Calculated properties

| crystal | space group | case | theory | cell volume per atom [Å3/atom] | measured |
|---|---|---|---|---|---|
| B1 MgO | - | (001) biaxial strain, ε = +2% | CHGNet 0.3.0 (machine-learned potential) | 9.9 | unstrained MgO (Fm-3m): volume 9.33 Å³/atom (298 K, diffraction) |
| 4H-ZnS | P6₃mc | (0001) biaxial strain, ε = +3.6% | SevenNet-0 (machine-learned potential) | 21.2 | unstrained ZnS (4-layer polytype, P63mc): volume 19.81 Å³/atom (diffraction) |
| In₅P₂As₃ | Imm2 | (010) biaxial strain, ε = +1% | DFT (r2SCAN) | 27.7 | - |
| Pt₂Bi | P4/nmm | (100) biaxial strain, ε = +1% | PET-OMAD-S (machine-learned potential) | 19.2 | - |